| crystal | space group | functional | remark | result | measured |
|---|---|---|---|---|---|
| Bi₃W | Pnma, orthorhombic | r2SCAN+rVV10 | - | volume 29.4 Å³ per atom | - |
| TlFeO₄C | Pca2₁, orthorhombic | HSE06 | - | largest atomic moment 3.81 μB; magnetisation 0.00 T; lead of parallel spins over the best other order -215 meV per magnetic atom | - |
| NiW₃ | Pm3̄n, cubic | r2SCAN | - | formation energy 0.17 eV per atom | - |
| Cd₂Cu₂O₅ | I4₁/amd, tetragonal | r2SCAN | - | density 6.33 g/cm³; energy above competing phases 130 meV/atom; cohesive energy 3.51 eV/atom | - |
| Sc7Si3 | P312 | r2SCAN | - | density 3.17 g/cm³; energy above competing phases 40 meV/atom; cohesive energy 4.83 eV/atom; states at Fermi level 0.64 per eV per atom | - |
| MnTiN | P4/nmm | r2SCAN | - | volume 11.2 Å³ per atom | - |
| Al₁₅CrTi₁₆ | P4/mmm, tetragonal | r2SCAN | - | formation energy -0.41 eV per atom | - |
| NbYF₆ | R3, rhombohedral | r2SCAN | - | volume 13.2 Å³ per atom | - |
| Co₃YSi | Imma, orthorhombic | r2SCAN | - | volume 15.3 Å³ per atom | - |
| SnInSiN₃ | Pmn2₁, orthorhombic | r2SCAN+rVV10 | - | density 5.90 g/cm³; energy above competing phases 94 meV/atom; cohesive energy 4.70 eV/atom | - |
| Ti₃Mn₂N₅ | P4/nmm, tetragonal | r2SCAN | the magnetic order is undecided | magnetic moment 0.23 μB per atom | - |
| TaAuO₄ | Pbcm, orthorhombic | r2SCAN | - | density 9.53 g/cm³; energy above competing phases 96 meV/atom; cohesive energy 5.56 eV/atom | - |
| Be₃N₂ | P3̄m1, trigonal | r2SCAN | - | density 2.89 g/cm³; energy above competing phases 229 meV/atom; cohesive energy 5.19 eV/atom | Be3N2 (Ia-3): density = 2.71 g/cm³ (printed as specific gravity) |
| antiperovskite SnCa₃O | Pm3̄m, cubic | r2SCAN+rVV10 | - | computed least direct gap 0.11 eV | - |
| CaV₂O₁₀P₂ | Fdd2, orthorhombic | r2SCAN+U | the magnetic order is undecided | largest atomic moment 0.75 μB; magnetisation 0.14 T; lead of parallel spins over the best other order 0.0 meV per magnetic atom | ordered moment = 0.9 μB (powder, for V, 1.8 K, saturation magnetization per V) |
| TcCCl₇ | Cc, monoclinic | r2SCAN+rVV10 | - | volume 24.1 Å³ per atom | - |